Calculations on a neutral Ge vacancy in Sn2GeSi in R3m (28-atom cell) with GGA-PBEsol (remark: doubtful) yield a net spin moment of the cell of 0.499 μB and a largest spin moment on one atom of 0.091 μB.
With DFT-LDA, we obtain for an ordered In0.5Al0.5N(010) slab in Pmc2_1, No. 26 (11.6 Å thick layer) an ionization energy of 5.44 eV.
Calculations on a neutral molybdenum vacancy (V_Mo) (next to 3 S and 3 Te) in ordered MoSSe0.5Te0.5 in P3m1, No. 156 (24-atom simulation cell, with respect to the elemental phases) with rev-vdW-DF2 yield a formation energy of 3.75 eV.
With r²SCAN, we obtain for Ru2FeSi in Fm-3m a magnetic moment of 1.02 μB per atom.
Calculations on a chalcopyrite silver aluminium selenide(110) slab in I-42d, No. 122 (10.4 Å thick layer) with HSE06@PBE yield a computed band gap of 2.65 eV. In the lab, bulk AgAlSe2 (I-42d) shows a band gap of 2.7 eV (powder, diffuse reflectance).
With DFT-LDA, we obtain for bromine replacing selenium (Br_Se) (3-fold site) in GeSc2Se2Te2 in R3m, No. 160 (1-in-8 replacement) (remark: doubtful: it includes the strain energy of another functional's geometry) a substitution energy of -0.57 eV.
Calculations on a neutral P vacancy in AlPO4 in I-4 (under -1.5% of biaxial strain in the (001) plane, 48-atom cell) with GGA-PBEsol yield a computed widest gap near the Fermi level of 3.267 eV and a computed gap between filled and empty levels of 1.258 eV. In the lab, undoped AlPO4 (phase not stated) shows an optical gap of 8.1 eV.
With GGA-PBEsol, we obtain for K2Au3 in Immm a volume of 26.4 Å³ per atom. In the lab, it shows a volume of 27.04 Å³/atom (diffraction).
With rev-vdW-DF2, we obtain for ScVAs2Br2 in Pm, No. 6 (remark: doubtful: it includes the strain energy of another functional's geometry) a formation energy of -0.84 eV per atom.
Calculations on a Fe2PtNi(110) slab in Pmmm, No. 47 (8.5 Å thick layer) with GGA-PBE (remark: doubtful: it includes the strain energy of another functional's geometry) yield a surface energy of 2.08 J/m².
With GGA-PBEsol, we obtain for a neutral carbon vacancy (V_C) in dititanium carbide in Fd-3m, No. 227 (24-site supercell) a density of states within about 0.4 eV of the Fermi level of 0.726 states/eV per atom.
With BKS (force field), we obtain for the (100) surface of stishovite (SiO2) in P42/mnm (19.0 Å film) a surface energy of 3.05 J/m². Measurements on SiO2 (amorphous) find a mean surface energy of 0.27 J/m² (surface enthalpy).